Simulation summary

## cubic PbCsCl3
revPBE+D3 results
volume per atom: 37.1 Å3/atom
experiment: volume = 35.22 Å³/atom (diffraction)

## rock-salt BaSe (space group Fm-3m)
LAK results
modulus of elasticity in shear (isotropic): 23.1 GPa
polycrystalline Young's modulus E: 57.9 GPa
isotropic Poisson's ratio: 0.254
elastic constant C11: 87.4 GPa
elastic constant C12: 15.1 GPa
elastic constant C13: 15.1 GPa

## half-Heusler BiPtLu (space group F-43m)
DFT-LDA results
longitudinal velocity of sound: 3.57 km/s
S-wave velocity VS: 1.86 km/s
θD: 217 K
experiment: Debye temperature = 190 K (cubic half-Heusler, calorimetric, specific heat)

## CuInTe2 (space group I-42d), on the r2SCAN+rVV10 structure
HSE06 hybrid DFT results
theoretical Eg (direct): 1.02 eV
experiment: band gap = 1.06 eV

## CrSc3O6 (space group R-3)
B3LYP results
formation enthalpy: -3.58 eV/atom

## Cd2SrSb2 (space group P-3m1)
DFT (PBEsol) results
volume per atom: 29.6 Å3/atom
experiment: volume = 30.04 Å³/atom (diffraction)

## C54-TiSi2
DFT (PBE) results
volume per atom: 14.2 Å3/atom
experiment: volume = 14.14 Å³/atom (diffraction)

## H4B2O4 (space group P21/c)
vdW-DF-cx results
theoretical Eg (direct): 4.68 eV

## CsGeB3O7 (space group Pna21)
r2SCAN meta-GGA results
lattice parameter along the a axis: 9.608 Å
cell parameter along the b axis: 9.846 Å
c: 7.016 Å
experiment: a = 9.542, b = 9.823, c = 7.009 Å (293 K, diffraction, on the paper's own axes)

## greenockite (CdS)
r2SCANh results
bulk elastic modulus: 62 GPa
experiment: bulk modulus = 61.5 GPa

## VNaSi2O6 (space group C2/c)
BLYP results
bulk elastic modulus: 110 GPa
experiment: bulk modulus = 114.7 GPa (single crystal, single-crystal XRD in diamond-anvil cell to 11 GPa)

## alpha-TeO2
HSE06 hybrid DFT results
theoretical VBM–CBM gap: 4.14 eV
experiment: optical gap = 3.75 eV (α)

## VDyO4 (space group I41/amd), r²SCAN-relaxed geometry
r2SCANh results
remark: 4f levels left out
theoretical Eg (direct): 4.20 eV
experiment: band gap = 3.65 eV (powder, diffuse reflectance)

## C15 Co2Ta
DFT (PBEsol) results
Co spin magnetic moment ms: 0.31 Bohr magnetons

## orthoferrosilite (FeSiO3)
r2SCAN+D3 results
remark: D3 may have made this false
Fe spin magnetic moment ms: 3.46 Bohr magnetons

## Er3Al5O12 (space group Ia-3d)
r2SCANh results
formation enthalpy: -3.65 eV/atom

## NaBrO3 (space group P213)
r2SCAN+rVV10 results
bulk elastic modulus: 37 GPa
experiment: bulk modulus = 30.8 GPa (298 K, adiabatic)

## BaAg2SnS4 (space group I222), on the r2SCAN structure
HSE06 with spin-orbit coupling results
theoretical VBM–CBM gap: 1.38 eV
experiment: band gap = 1.88 eV (orthorhombic, single crystal)

## Fe2B2O5 (space group P-1)
rev-vdW-DF2 results
formation enthalpy: -1.82 eV/atom

## Cu2O5S (space group C2/m)
rev-vdW-DF2 results
lattice parameter along the a axis: 9.362 Å
cell parameter along the b axis: 6.361 Å
c: 7.691 Å
β angle: 122.33 deg
experiment: a = 9.355, b = 6.312, c = 7.628 Å (monoclinic dolerophanite, C2/m setting, x-ray diffraction, on the paper's own axes)

## CoP (space group Pnma)
r2SCAN+D3 results
bulk elastic modulus: 210 GPa

## rock-salt CaS (space group Fm-3m)
r2SCAN meta-GGA results
formation enthalpy: -2.46 eV/atom
experiment: formation enthalpy = -482 kJ/mol (cubic)

## RbH3Se2O6 (space group P212121), r²SCAN-relaxed geometry
r2SCAN with spin-orbit coupling results
theoretical VBM–CBM gap: 4.62 eV
experiment: optical gap = 4.84 eV (single crystal, 293 K, optical absorption edge)

## UN (space group Fm-3m)
B3LYP results
net magnetization: 0.03 μB per atom